Computed values

We ran r2SCAN+D3(BJ) on Sn5SSe5Te4 [P3m1, No. 156] (-1% isotropic strain within the (0001) plane) and found that its lattice constant a is 3.879 Å, its cell parameter along the c axis is 32.34 Å, its mass density is 6.034 g/cm^3, its nearest-neighbor distance averaged over all atoms is 2.775 Å, its d_min(Te–first shell) is 2.895 Å and its distance from Te to its farthest first-shell neighbor is 2.902 Å.
We ran MACE-MPA-0 (machine-learned potential) on V2RhPt [Cmmm, No. 65] and found that its formation enthalpy is -0.48 eV per atom.
When Ga2S3 [Cm, No. 8] (ε_[001] = +0.8%, uniaxial) is calculated with r2SCAN (remark: doubtful), the lattice constant a is 16.04 Å.
We ran PET-MAD-S 1.6 (machine-learned potential) on ordered Mg0.5Zn0.5O [C2/m, No. 12] and found that its V/N is 9.5 Å^3/atom.
When Al4B2N4AsP [Cm, No. 8] is calculated with PBEsol, the lowest zone-center optical phonon frequency (negative if imaginary) is 148.1 cm^-1.
We ran r2SCAN on Ga3AsSb2 [Cm, No. 8] and found that its calculated band-gap energy is 0.00 eV.
When Pt5ZnAl2 [Cmmm] is calculated with HSE06 (remark: doubtful: it includes the strain energy of another functional's geometry), the formation enthalpy is -0.96 eV per atom.
We ran r2SCAN+D4 on Mg4CdZnS6 [P2/m, No. 10] (at p = 2 GPa) and found that its m_e* is 0.33 m_0.
When C4H6N2Se3 [P21/c, No. 14] (lattice fixed to that of C4H6N2S3) is calculated with HSE12, the calculated band-gap energy is 3.43 eV.
When Fe5Co2Ni [I4/mmm, No. 139] is calculated with r2SCAN, the lattice constant a is 5.684 Å, the cell parameter along the c axis is 5.688 Å, the mass density is 8.238 g/cm^3, the nearest-neighbor distance averaged over all atoms is 2.462 Å, the d_min(Ni–first shell) is 2.462 Å and the distance from Ni to its farthest first-shell neighbor is 2.462 Å.
When Ir4Cu5Al3 [P3m1, No. 156] is calculated with PBEsol, the calculated band-gap energy is 0.00 eV.
When C4H2N2O4 [P21/c, No. 14] (at p = 4.5 GPa) is calculated with HSEsol, the calculated band-gap energy is 3.53 eV.
When Sn7Si5 [Pm, No. 6] is calculated with r2SCAN, the mean bond length between the Sn site and its 4 nearest neighbours is 2.733 Å.
We ran PBEsol on Ba6Bi3S2 [I4/mmm] and found that its density of states within about 0.4 eV of the Fermi energy is 0.442 states/eV per atom, its elastic modulus C11 is 53.04 GPa, its elastic modulus C12 is 16.62 GPa, its elastic modulus C13 is 18.99 GPa, its elastic modulus C33 is 39.72 GPa and its elastic modulus C44 is -6.37 GPa.
We ran r2SCAN on tetragonal SrSnO3 [I4/mcm] (+1.5% biaxial strain in the (001) plane) and found that its V/N is 13.6 Å^3/atom. Experimentally, unstrained SrSnO3 (Pnma) has a volume of 13.07 Å³/atom (diffraction).
When LiScHf2O6 [R3, No. 146] (lattice fixed to that of LiScPb2O6) is calculated with GW (G₀W₀@PBEsol), the calculated minimum direct band gap is 6.750 eV.